DFT (PBEsol) predicts that Ge substituting for Sn in Pb5SnS5Se (space group P3m1) (1 in 4) has a substitutional energy of 0.52 eV.
HSE06 hybrid DFT predicts that NaLi7O8 (space group Imm2) has a heat of formation of -1.38 eV/atom.
DFT (PBEsol) gives the tetragonal Co2 Ir1 Ti3(1 1 0) surface (space group P4/mmm, no. 123) (film thickness 8.3 Å) (remark: doubtful) a magnetization M of 0.00 Bohr magnetons per atom.
HISS gives hexagonal Cu1 In1 Sc1 (space group P-62m, no. 189) a calculated energy gap of 0.00 eV.
BEEF-vdW predicts that hexagonal Co1 In2 Zr6 (space group P-62m, no. 189) has an electronic density of states near the Fermi level (within about 0.4 eV) of 1.168 states/eV per atom.
HISS predicts that the cubic B1 Rh6 Ti2(1 1 1) surface (space group Fm-3m, no. 225) (film thickness 18.0 Å) (remark: doubtful: it includes the strain energy of another functional's geometry) has an E_surf of 2.59 J m⁻².
HISS predicts that a substitutional Se impurity at the Br site (Se_{Br}) in orthorhombic Br2 I1 V1 (space group Cmcm, no. 63) (1 out of 16) has a net magnetic moment of the simulation cell (spin only) of 15 μ_B and a max. atomic spin moment m_s of 1.941 μ_B.
DFT (PBEsol) gives the (10-10) surface of Sc4RhPd2Au (space group R-3m) (6.7 Å film) an E_vac − E_F of 3.47 eV.
DFT (PBEsol) predicts that a substitutional P impurity at the Se site (PSe) in tetragonal Se4 Ti5 (space group I4/m, no. 87) (1 out of 12) has an electronic density of states near the Fermi level (within about 0.4 eV) of 0.776 states/eV per atom.
DFT (PBEsol) gives LaPd4Pt2Sb (space group P-4m2) an electronic density of states near the Fermi level (within about 0.4 eV) of 0.361 states/eV per atom and an E_mix (ref. LaPd6Sb and LaPt6Sb, both P4/mmm) of -12.17 meV atom⁻¹.
DFT (PBEsol) gives tetragonal ordered Mg1.5Zn0.5Au (space group P4/mmm, no. 123) an electronic density of states near the Fermi level (within about 0.2 eV) of 0.275 states/eV per atom, an elastic modulus C11 of 78.69 GPa, an elastic modulus C12 of 83.29 GPa, an elastic modulus C13 of 70.08 GPa, an elastic modulus C33 of 89.91 GPa and an elastic modulus C44 of 54.67 GPa.
optB88-vdW gives rhombohedral Mn2 Se3 (space group R-3, no. 148) an electronic density of states near the Fermi level (within about 0.4 eV) of 0.747 states/eV per atom, a spin polarisation of the electronic states near the Fermi level of -26.48 % and a max. atomic spin moment m_s of 2.815 μ_B.
r2SCAN meta-GGA gives Li6FeCl8 Suzuki phase a cell parameter a of 10.20 Å. In the lab, it shows a = 10.311 Å (neutron powder diffraction).
r2SCAN meta-GGA gives a neutral Cl-on-Os antisite defect (ClOs) in a sheet of Cl2 O2 Os1 (calculated in a cell of 20 atoms) an E_vac − E_F of 7.28 eV.
DFT (PBEsol) gives a substitutional Ca impurity at the La site (CaLa) in monoclinic F5 La1 Mn1 (space group C2/c, no. 15) (1 out of 4) (remark: not the ground state) a net magnetic moment of the simulation cell (spin only) of 19 μ_B and a max. atomic spin moment m_s of 4.048 μ_B.
r2SCAN+SOC gives the tetragonal Nb1 Ta8(1 1 0) surface (space group I4/mmm, no. 139) (film thickness 7.0 Å) an E_vac − E_F of 4.89 eV.
DFT (PBEsol) gives the (001) surface of Ti6CO2 (space group Pnnm) (13.3 Å film) an electronic density of states near the Fermi level (within about 0.2 eV) of 0.776 states/eV per atom.
r2SCAN meta-GGA gives the tetragonal Ca1 Ge1 Pt1 Si2(1 0 0) surface (space group I4mm, no. 107) (film thickness 6.4 Å) (remark: doubtful) an electronic density of states near the Fermi level (within about 0.2 eV) of 0.454 states/eV per atom.
r2SCAN+SOC predicts that neutral interstitial N (N_{i}) in monoclinic In1 Mg7 (space group C2/m, no. 12) (32-atom cell, Mg-rich growth conditions) (remark: doubtful: it includes the strain energy of another functional's geometry) has a formation enthalpy of -0.78 eV.
HSE12s predicts that a substitutional Bi impurity at the Co site (BiCo) in hexagonal Co1 Si1 Ti1 (space group P-62m, no. 189) (1 out of 9) has an electronic density of states near the Fermi level (within about 0.4 eV) of 0.293 states/eV per atom.
SG4 gives the (010) surface of Mg2La3In4 (space group C2/m) (5.0 Å film) (remark: doubtful: it includes the strain energy of another functional's geometry) an E_surf of 0.99 J m⁻².
DFT (PBEsol) predicts that a substitutional Ag impurity at the Nb site (AgNb) in orthorhombic Nb1 Pt2 (space group Immm, no. 71) (1 out of 9) has a substitutional energy of 2.71 eV.
DFT (PBEsol) predicts that W substituting for Ti (site 2 of 3) in Ti10Ga6N (space group P-31m) (1 in 20) has a substitutional energy of 0.67 eV.
HSE06 hybrid DFT predicts that the trigonal Au3 Cu1 Ni2 Sn6(11-20) surface (space group P-31m, no. 162) (film thickness 7.2 Å) has a calculated energy gap of 0.00 eV.
MS-PBEl predicts that the orthorhombic Pd6 Pt2 V1(1 0 0) surface (space group Fmmm, no. 69) (film thickness 3.8 Å) has an E_vac − E_F of 4.90 eV.
r2SCAN meta-GGA gives monoclinic Ag1 In1 Mg1 S3 (space group Cm, no. 8) a mean bond length at the S site for 4-fold coordination of 2.496 Å.
r2SCAN meta-GGA gives the orthorhombic Al3 Hf1 Ni1 Rh2 Zr2(0 1 0) surface (space group Amm2, no. 38) (film thickness 12.1 Å) an E_vac − E_F of 3.78 eV.
HSE06 hybrid DFT gives a neutral Zn-on-Au antisite defect (ZnAu) (14-fold site) in hexagonal Au6 Ca1 Zn6 (space group P6/mmm, no. 191) (calculated in a cell of 39 atoms) an electronic density of states near the Fermi level (within about 0.4 eV) of 0.286 states/eV per atom.
HSE12s gives the tetragonal H4 K2 Mg1(0 0 1) surface (space group I4/mmm, no. 139) (film thickness 13.4 Å) an electron affinity (EA) of 0.64 eV.
r2SCAN+SOC gives the (010) surface of PtSbAs (space group P21/c) (9.4 Å film) an electronic density of states near the Fermi level (within about 0.2 eV) of 0.415 states/eV per atom.
r2SCAN meta-GGA predicts that a (0 0 1)-oriented surface of orthorhombic molybdenum disilicide (MoSi2) (space group Pnma, no. 62) (film thickness 12.5 Å) has an electronic density of states near the Fermi level (within about 0.2 eV) of 0.184 states/eV per atom.
DFT (PBEsol) predicts that tetragonal Ag1 In5 La1 (space group P4/mmm, no. 123) has an electronic density of states near the Fermi level (within about 0.4 eV) of 0.449 states/eV per atom.